monoclinic Sn₂Ge₃Te₅ (C2/m), (001) in-plane biaxial strain of +1.5% | PBEsol | mean atomic volume: 28 A^3/atom
TaNb2W3 (Pm) | PET-OMat-S (machine-learned potential) | mean atomic volume: 17 A^3/atom
orthorhombic TaNbO₅ (Pmn2₁) | r²SCAN | mean atomic volume: 14 A^3/atom
trigonal Hf₃Mo₃C₂N₄ (P3̄m1) | r²SCAN | mean atomic volume: 11 A^3/atom
TaSiC2 (P3m1) | PBE | mean atomic volume: 12 A^3/atom
rhombohedral CoAsO₃ (R3c), (0001) in-plane biaxial strain of +2% | PBEsol | mean atomic volume: 11 A^3/atom
TaSi2 (Fm-3m) | PBEsol | mean atomic volume: 18 A^3/atom [experiment: TaSi2 (P6422): volume = 14.47 Å³/atom (diffraction)]
Ag, external pressure of 1.5 GPa | EAM (force field) | mean atomic volume: 17 A^3/atom [experiment: Ag (Fm-3m) at ambient pressure: volume = 17.05 Å³/atom (293 K, diffraction)]
orthorhombic KScZr₂O₆ (Amm2) | SevenNet-0+D3(BJ) (machine-learned potential) | mean atomic volume: 14 A^3/atom
orthorhombic In₂GaSb₂Bi (Imm2), uniaxial strain ε = -1.5% along [001] | PBEsol | mean atomic volume: 34 A^3/atom
rhombohedral GeTiN₂ (R3̄m) | PBE | mean atomic volume: 11 A^3/atom
rhombohedral GaS (R3m) | PBEsol+D3(BJ) | mean atomic volume: 20 A^3/atom [experiment: GaS (P63/mmc): volume = 21.57 Å³/atom (diffraction)]
Pt3ZnO6 (Cmmm) | PET-OMat-S (machine-learned potential) | mean atomic volume: 12 A^3/atom
cubic W₃Mn (Pm3̄n) | PBEsol (remark: doubtful) | mean atomic volume: 15 A^3/atom
orthorhombic FeNiSi₂ (Pmn2₁), (001) in-plane biaxial strain of -1.5% | PBEsol | mean atomic volume: 11 A^3/atom
tetragonal ScGaAl₂N₄ (P4̄2m) | PBEsol | mean atomic volume: 12 A^3/atom
cubic Al₃GaBi₄ (P4̄3m), (001) in-plane biaxial strain of -1% | PBE | mean atomic volume: 34 A^3/atom
orthorhombic TaCrCN (Pmm2), external pressure of 4 GPa | MACE-MPA-0 (machine-learned potential) | mean atomic volume: 10 A^3/atom
rock-salt BP | GFN1-xTB (tight binding) | mean atomic volume: 11 A^3/atom [experiment: BP (F-43m): volume = 11.77 Å³/atom (diffraction)]
hexagonal Ba₃C (P6₃/mcm), (0001) in-plane biaxial strain of -1% | RPBE | mean atomic volume: 45 A^3/atom
rhombohedral ScInN₂ (R3̄m), (0001) in-plane biaxial strain of +2% | PBEsol | mean atomic volume: 12 A^3/atom
trigonal As₃Se₂S (P3̄m1), external pressure of 5 GPa | PBEsol | mean atomic volume: 19 A^3/atom
trigonal TiCoNi₂Al₂ (P3m1), (0001) in-plane biaxial strain of +1% | PBE | mean atomic volume: 13 A^3/atom
GeSnC (P3m1) | r²SCAN | mean atomic volume: 21 A^3/atom
trigonal Ge₃Br₂I₄ (P3̄m1), (0001) in-plane biaxial strain of -1% | optB88-vdW | mean atomic volume: 35 A^3/atom
orthorhombic SnSrHf₂O₆ (Pmm2) | PBE | mean atomic volume: 14 A^3/atom
rhombohedral K₂LiOs₂O₆ (R3̄) | MACE-MPA-0 (machine-learned potential) | mean atomic volume: 14 A^3/atom
orthorhombic HfSiO₄ (Cmmm) | WC | mean atomic volume: 10 A^3/atom [experiment: HfSiO4 (I41/amd): volume = 10.73 Å³/atom (diffraction)]
CdPbAs2 (P-4m2) | PET-MAD-S 1.6 (machine-learned potential) | mean atomic volume: 30 A^3/atom
CoPt (Pm-3m) | PW91 | mean atomic volume: 14 A^3/atom [experiment: CoPt (P4/mmm): volume = 13.34 Å³/atom (diffraction)]
hexagonal Ru₃Co (P6̄m2), (0001) in-plane biaxial strain of +1% | PET-OMat-S (machine-learned potential) | mean atomic volume: 13 A^3/atom
trigonal Hf₃S₃Te₂Se (P31m), uniaxial strain ε = +1% along [112̄0] | PBE+D3(BJ) | mean atomic volume: 25 A^3/atom